We ran r²SCAN+rVV10 on CuAl5S8 (F-43m) and found that its ΔE_f is -1.20 eV atom⁻¹.
When AlCa3Sb3 (Pnma) is measured, the density is 4.14 g/cm³ (orthorhombic, calculated from X-ray cell). When AlCa3Sb3 (Pnma, #62) is calculated with r²SCAN, the density is 4.09 g/cm^3, the decomposition energy ΔE_d (compound minus competing phases) is -16 meV atom⁻¹ and the cohesive energy is 3.52 eV atom⁻¹.
When the ordered Cd0.75Zn0.25Te(103) surface (I-42m, #121) is calculated with r²SCAN+rVV10, the E_surf is 0.52 J/m2.
When BaGaBi2 (I4/mmm) is calculated with r²SCAN, the total magnetic moment per atom is 0.00 μB/atom.
We ran r²SCAN on InNaSi2O6 pyroxene and found that its κ_lat along the a axis at 300 K from the phonon Boltzmann equation in r2SCAN is 3.80 W/m·K, its lattice thermal conductivity along the b axis at 300 K (BTE, r2SCAN) is 3.29 W/m·K, its phonon thermal conductivity along the c axis at 300 K from r2SCAN Boltzmann transport calculations is 6.43 W/m·K, its cutoff MFP giving half of the total lattice thermal conductivity at 300 K by the BTE with the r2SCAN meta-GGA is 15.0 nm, its mean κ_lat at 300 K with no phonon–isotope scattering (r2SCAN phonon BTE) is 4.51 W/m·K and its r2SCAN BTE 4ph share of heat-carrying phonon scattering at T = 300 K is 13.9 %.
We ran r²SCAN+rVV10 on the Ca3BO3P(10-12) surface (P6_3/mmc, #194) and found that its E_surf is 1.12 J/m2.
Experimentally, RuGe (P213) has a band gap of 0.15 eV (B20 cubic, ceramic, electrical resistivity). When FeSi-type RuGe is calculated with HSE06, the calculated E_g^dir is 0.70 eV, the density is 10.26 g/cm^3 and the decomposition energy ΔE_d (compound minus competing phases) is -46 meV atom⁻¹.
We ran HSE06 on Mn3OF5 (C2/m) and found that its calculated E_g is 2.73 eV.
When ordered CdSe0.2S0.8 (Cmc2_1, #36) is calculated with r²SCAN, the density is 4.91 g/cm^3, the decomposition energy ΔE_d (compound minus competing phases) is 2 meV atom⁻¹ and the cohesive energy is 2.76 eV atom⁻¹.
When CuNiMg (Cmcm, #63) is calculated with r²SCAN, the total magnetic moment per atom is 0.00 μB/atom.
We ran r²SCAN on Pt2UCaGe2 (Pmn2_1, #31) and found that its max. atomic moment is 2.23 Bohr magnetons, its μ_0M is 0.00 T, its magnitude of the spin polarisation P at the Fermi energy is 0.00 % and its energetic preference for ferromagnetism over the lowest-lying alternative ordering is -27 meV per magnetic atom.
We ran r²SCAN+rVV10 on Be2Si2As3P (C2, #5) and found that its mean atomic volume is 18.2 Å³/atom.
When MgNb2O6 (Pbcn) is calculated with r²SCAN, the bulk modulus is 150 GPa.
When Co7Fe3 (P4/mmm, #123) is calculated with r²SCAN+rVV10, the total magnetic moment per atom is 2.18 μB/atom.
When PdTmP (Pnma, #62) is calculated with r²SCAN+rVV10 (remark: 4f moments left out), the total magnetic moment per atom is 0.00 μB/atom.
When Pb5Pd3Nd2 (Cmc2_1, #36) is calculated with r²SCAN, the ΔE_f is -0.56 eV atom⁻¹.